According to rev-vdW-DF2, Mo<sub>2</sub>STe<sub>3</sub> (No. 164) (under biaxial strain of -2.25% in the (0001) plane, other dimensions fixed) has an energy relative to the unstrained cell of 13.97 meV/atom and a mean in-plane stress, positive in tension of -4.313 GPa.
At the r²SCAN level, GeSnTe<sub>4</sub> (No. 164) (remark: doubtful: it includes the strain energy of another functional's geometry) shows a formation energy of 0.01 eV/atom.
At the r²SCAN level, HfSi<sub>2</sub> (No. 139) shows a volume of 15.9 Å³/atom. When HfSi2 (Cmcm) is measured, the volume is 16.23 Å³/atom (diffraction).
According to MACE-MPA-0 (machine-learned potential), CRu<sub>2</sub>Si (No. 4) has a bulk modulus of 150 GPa.
At the PBEsol level, C<sub>2</sub>Ca (No. 2) (initial symmetry P-1, configuration 1) shows a static dielectric constant of 9.8.
According to rev-vdW-DF2, OSn<sub>6</sub> (No. 162) has a formation energy of -0.19 eV/atom.
At the PBE level, RuV3O8 (Cmmm) (-1.5% uniaxial strain along [001]) (remark: doubtful) shows a net magnetic moment of 0.06 μB/atom.
According to MACE-MPA-0 (machine-learned potential), As<sub>4</sub>Cu<sub>3</sub>Mg<sub>3</sub> (No. 215) has a bulk modulus of 63 GPa.